First-principles data

At the r2SCAN meta-GGA level, chalcopyrite CdSiSb2 shows a volume of 30.3 Å³ per atom. According to r2SCAN meta-GGA, V2RuSi [F-43m] has a volume of 13.0 Å³ per atom. According to r2SCAN meta-GGA, CuAu-ordered In0.5Ga0.5P has a volume of 22.9 Å³ per atom. According to vdW-DF3-opt2, Ga4Si2As2TeSe3 [P3m1] has a volume of 25.0 Å³ per atom. According to HSE06 hybrid DFT, MgZn2N2 [I-4m2] has a volume of 15.6 Å³ per atom. According to r2SCAN meta-GGA, tetragonal ordered CuIn1.5Al0.5 [No. 129] has a volume of 19.4 Å³ per atom. According to r2SCAN+U, monoclinic WCuO4 [No. 14] has a volume of 14.9 Å³ per atom. Experimentally, WCuO4 (P-1) has a volume of 11.02 Å³/atom (diffraction). According to r2SCAN meta-GGA, cubic Be7Co [No. 225] has a volume of 8.2 Å³ per atom.